Simulation summary

DFT (r2SCAN) gives IrRb4S4 in C2/m, No. 12 (remark: not the ground state) a shear modulus (Hill average) of 9.28 GPa, a Young's modulus (Hill average) of 24.06 GPa, a largest spin moment on one atom of 1.386 μB, a Poisson's ratio (Hill average) of 0.296, a longitudinal speed of sound in a polycrystal of 2.906 km/s and a transverse speed of sound in a polycrystal of 1.564 km/s.

DFT (LDA) predicts that InB4P3Sb2 in R3m, No. 160 (on the lattice of InB4P3As2) has a density of states within about 0.2 eV of the Fermi level of 0.193 states/eV per atom.

TASK predicts that Al6InP7 in R3m, No. 160 has a calculated smallest direct gap of 3.124 eV.

DFT (r2SCAN) gives NbNi5 in C2/m a density of states within about 0.2 eV of the Fermi level of 0.799 states/eV per atom.

DFT-PBE gives Bi5VSm3 in P63/mcm, No. 193 a lattice constant a of 9.529 Å and a lattice constant c of 6.528 Å.

DFT-PBEsol gives Zr3Ge4 in Cmcm, No. 63 a volume of 18.3 Å³ per atom.

SCAN predicts that wolframite-type zinc tungsten oxide (remark: doubtful) has a hole mass (harmonic mean over directions) of 1.595 m_e.

DFT (r2SCAN) predicts that Ga2PAs in Cm, No. 8 (+3% biaxial strain in the (010) plane) (remark: doubtful) has a static permittivity of 13.3.

SevenNet-0 (machine-learned potential) predicts that ZnPd4La in P-6m2, No. 187 has a volume of 18.8 Å³ per atom.

rVV10 predicts that C2H12Ga2N2 in P21/c, No. 14 (at 2 GPa) has a volume of 8.4 Å³ per atom.

r2SCAN+rVV10 gives LuGeTeO6 in P312 (remark: doubtful: it includes the strain energy of another functional's geometry) an energy of formation of -2.11 eV per atom.

PET-OMat-S (machine-learned potential) gives Ba2ZnPBi in Cmc21 (remark: without LO-TO splitting) a top optical phonon of 262 cm⁻¹.

SCAN gives Cu5Sn in R32 (remark: doubtful: it includes the strain energy of another functional's geometry) an energy of formation of 0.04 eV per atom.

PBEsol+SOC gives U2NBiTe2 in P-4m2, No. 115 a net moment of 0.67 μB per atom.

SevenNet-l3i5 (machine-learned potential) gives HfZr2Pt2NiAl3 in Imm2 an elastic Debye temperature of 199.9 K.

hybrid DFT (HSE06) gives CuAg8Sb3 in P3m1, No. 156 a calculated band gap of 0.00 eV.

DFT (r2SCAN) gives scheelite-type LuVO4 in I41/a (+2% uniaxial strain along [110]) a median energy of the optical transitions of 6.814 eV, an energy relative to the unstrained cell of 2.321 meV/atom and a uniaxial stress, positive in tension of 3.483 GPa.

HSEsol gives orthorhombic CZGeS (+0.8% uniaxial strain along [010]) a calculated band gap of 1.74 eV. Measurements on unstrained Cu2ZnGeS4 (Pmn21) find a band gap of 2.07 eV (10 K, polarized absorption).

PET-OMat-S (machine-learned potential) gives Zn2Au2Ba3P4 in P-3m1, No. 164 (at 2 GPa) a volume of 24.2 Å³ per atom.

PET-OMat-S (machine-learned potential) predicts that CuZn2Gd2 in C2/m, No. 12 has a shear modulus (Hill average) of 15.67 GPa, a Young's modulus (Hill average) of 43.17 GPa, a Poisson's ratio (Hill average) of 0.378, a longitudinal speed of sound in a polycrystal of 3.188 km/s, a transverse speed of sound in a polycrystal of 1.415 km/s and an elastic Debye temperature of 170.7 K.

DFT (r2SCAN) predicts that Hf2Ir2CoNiAl2 in P-4m2 (+2% uniaxial strain along [100]) has a density of states within about 0.2 eV of the Fermi level of 0.415 states/eV per atom, a spin polarisation near the Fermi level of 31.96 %, a largest spin moment on one atom of 1.432 μB, an energy relative to the unstrained cell of 3.804 meV/atom and a uniaxial stress, positive in tension of 4.025 GPa.

HSE06+BSE gives HfNa2Cs2Se4 in C222, No. 21 a binding energy of the lowest direct exciton of 1.266 eV and an energy of the lowest bright exciton of 2.691 eV.

DFT (LDA) gives MoAu5 in P-62m a calculated band gap of 0.00 eV.

DFT (r2SCAN) predicts that AlIn3As2Sb2 in Pmm2, No. 25 (remark: doubtful: the gap is so narrow that the bands may be inverted) has a mean electron mass of 0.03 electron masses.